Simulation summary

tetragonal Ag₂BaCuF₈ (I4̄), at 10 GPa by PBEsol+DMFT => computed energy band gap 0.00 eV
trigonal Pt₄S₇Se₃Ta (P3m1), +4.5% shear strain between [1-100] and [0001] by r2SCAN+D3(BJ) => density of states within about 0.4 eV of the Fermi energy 0.193 states/eV per atom, E(ε) − E(0) 2.111 meV per atom, σ_shear 0.693 GPa
orthorhombic CSi₄Sn (Imm2), -3.6% biaxial strain in the (001) plane by LDA => density of states within about 0.2 eV of the Fermi energy 0.219 states/eV per atom, direction-averaged in-plane stress σ_ip (positive for tension) -7.218 GPa
rhombohedral ordered SnHg₀.₅Zn₀.₅S₂ (R3m) by HSE => computed energy band gap 0.99 eV
rhombohedral AlBN₂ (R3m), on the lattice of GaBN2 by SCAN (remark: doubtful) => hole effective mass m_h* harmonically averaged over directions 0.625 m_0
cubic CdCl₃Cs by LDA => Voigt–Reuss–Hill shear modulus 18.81 GPa, modulus of elasticity (Hill average) 49.11 GPa, elastic tensor component C11 79.39 GPa, elastic tensor component C12 23.48 GPa, elastic tensor component C44 14.35 GPa, Poisson's ratio ν_H in the Hill approximation 0.306
tetragonal FeSn₄ (P4/mcc), +1.5% biaxial strain in the (001) plane by MACE-MPA-0 (machine-learned potential) => atomic volume 23.8 Å³ per atom
Ge4Se3Te (Pm), +1.6% uniaxial strain along [010] by GW (G0W0 from r2SCAN) => computed energy band gap 1.03 eV
tetragonal Fe₃GeO₄ (I4̄2m), at 1.5 GPa by HSE (remark: not the ground state) => computed energy band gap 0.00 eV
monoclinic O₅PV (C2/c) by HSE => computed smallest direct gap 2.431 eV, Voigt–Reuss–Hill shear modulus 64.63 GPa, modulus of elasticity (Hill average) 158.4 GPa, ΔE relative to P4/nmm 85.91 meV per atom, Poisson's ratio ν_H in the Hill approximation 0.225, polycrystalline longitudinal sound velocity 7.325 km s⁻¹
tetragonal Bi₄Cd₂PbSi (I4̄2m) by GGA-PBEsol => atomic volume 35.9 Å³ per atom
orthorhombic Al₃PtTi₂ (Cmmm) by vdW-DF-C09 => computed energy band gap 0.00 eV
monoclinic B₂Ni₃Pt₂ (C2/m) by OFR2 => formation energy -0.25 eV atom⁻¹
tetragonal B₃CNi₈ (P422), +2.4% biaxial strain in the (110) plane by HSE => computed energy band gap 0.00 eV
triclinic C₂H₁₈CdN₂O₁₂S₂ (P1̄), at 1.5 GPa by rVV10 => atomic volume 8.7 Å³ per atom; vs measured: C2H18CdN2O12S2 (P-1) at ambient pressure: volume 9.09 Å³/atom (293 K, diffraction)
trigonal PbS₃Sn₂ (P3̄m1), -0.75% uniaxial strain along [1-100] by r²SCAN => E(ε) − E(0) 0.298 meV per atom, applied uniaxial stress (σ > 0 for tension) -0.475 GPa
TiRh (P4/mmm), +2% biaxial strain in the (001) plane by HSEsol => density of states within about 0.2 eV of the Fermi energy 0.790 states/eV per atom, average band velocity magnitude at E_F 5.498 10⁵ m/s
rhombohedral ordered CoPSe₀.₇₅S₀.₂₅ (R3) by evGW0@PBEsol => computed energy band gap 1.55 eV
ZrTiMn2Co2 (P-4m2) by MACE-MPA-0 (machine-learned potential) => formation energy -0.28 eV atom⁻¹
Sr2Pd2Ag (C2/c) by r²SCAN => K_0 55 GPa
triclinic C₁₄H₆Mn₂O₆ (P1̄), at 6 GPa by HSE06+D3 => computed smallest direct gap 4.011 eV
Bi3GaS3Te3 (Pm) by GW (G0W0 from r2SCAN) => computed smallest direct gap 1.244 eV, median optical excitation energy 3.568 eV
cubic Au₃Si (Pm3̄m) by r²SCAN => density of states within about 0.2 eV of the Fermi energy 0.340 states/eV per atom, average band velocity magnitude at E_F 8.807 10⁵ m/s, elastic tensor component C11 145.2 GPa, elastic tensor component C12 125.3 GPa, elastic tensor component C44 -0.91 GPa
cubic O₆Pb₂SnTi (Fm3̄m) by GGA-PBEsol => atomic volume 12.8 Å³ per atom
monoclinic AgO₃Ta (C2/m), at 3 GPa by r²SCAN => effective mass of electrons 0.52 m_0
cubic BaInNi₄O₇ (F4̄3m) by rMS-RPBEl (remark: doubtful: it includes the strain energy of another functional's geometry) => formation energy -1.04 eV atom⁻¹
anti-CdI2-type Ti2O (P-3m1), +2.25% shear strain between [0001] and [1-100] by LDA => density of states within about 0.2 eV of the Fermi energy 0.363 states/eV per atom, average band velocity magnitude at E_F 3.632 10⁵ m/s, E(ε) − E(0) 2.005 meV per atom, σ_shear 2.265 GPa
anatase TiO2 (I41/amd), -0.5% uniaxial strain along [100] by MS0 => median optical excitation energy 6.099 eV, E(ε) − E(0) 0.287 meV per atom, applied uniaxial stress (σ > 0 for tension) -1.377 GPa
tetragonal AuRhTaZn (I4̄m2) by r²SCAN => atomic volume 15.4 Å³ per atom
monoclinic CuGa₂LiS₂Se₂ (C2) by PBEsol+D3 => atomic volume 20.0 Å³ per atom
PbNiC2O6 (R-3m), at 2.5 GPa by r²SCAN => atomic volume 11.2 Å³ per atom
orthorhombic F₃P (Ama2), at 4 GPa by HSE06+D3 => atomic volume 13.9 Å³ per atom